DFT results

Calculations on Ni2ZrSi (P6_3/mmc) with r2SCAN+rVV10 yield a density ρ of 7.21 g/cm³, an energy relative to competing phases of 47 meV per atom, a cohesive energy Ec of 5.92 eV/atom and a D(EF) of 0.63 per eV per atom.
With r2SCANh, we obtain for Ca4P2O (I4/mmm) a total magnetic moment per atom of 0.0 μ_B/atom.
Calculations on Tl2C15F2 (P1) with r2SCAN+rVV10, under hydrostatic pressure yield a bulk modulus from hydrostatic compression of 27 GPa.
Calculations on Bi2TeI (R-3m) with rev-vdW-DF2 yield a density ρ of 7.36 g/cm³, an energy relative to competing phases of 21 meV per atom and a D(EF) of 0.02 per eV per atom.
As measured, Ag2Se (P212121) has a density of 8 g/cm³ and a cohesive energy of 2.91 eV per atom (heats of formation). With PBE, we obtain for Ag2Se (Pn-3m) a density ρ of 5.25 g/cm³, an energy relative to competing phases of 79 meV per atom and a cohesive energy Ec of 2.57 eV/atom.
With r²SCAN, we obtain for LuOI (P4/nmm) a total magnetic moment per atom of 0.0 μ_B/atom.
Experiment gives Cs2S (Pnma) a volume of 39.93 Å³/atom (diffraction). With a learned potential, at 300 K with vibrations, on a structure that the potential relaxed and DFT didn't, we obtain for Cs2S (Fm-3m) a finite-temperature volume V at 300 K (MLIP, vibrations included) of 44.39 Å3/atom.
With vdW-DF3-opt2, we obtain for NbOBr2 (C2) a total magnetic moment per atom of 0.0 μ_B/atom.
Experimentally, Ba2YReO6 (Fm-3m) has an ordered moment of 0.47 μB (powder, for Re, 6 K, elastic neutron scattering). With r²SCAN, we obtain for Ba2YReO6 (Fm-3m) (remark: the magnetic order is undecided) a maximum local magnetic moment of 0.86 Bohr magnetons, a spontaneous magnetization of 0.00 T, an unsigned degree of spin polarisation at EF of 0.0 % and an energy gain of the FM state over the most stable alternative spin configuration of -4 meV per magnetic atom.
With r²SCAN, we obtain for RbPdF3 (Pm-3m) a cell volume per atom of 16 Å3/atom.
Calculations on Ti3Os (Pm-3n) with PBE yield a theoretical bandgap of 0.0 eV.
With HSE06, we obtain for elpasolite-type K2NaGaF6 (Fm-3m) a theoretical Eg (direct) of 8.71 eV.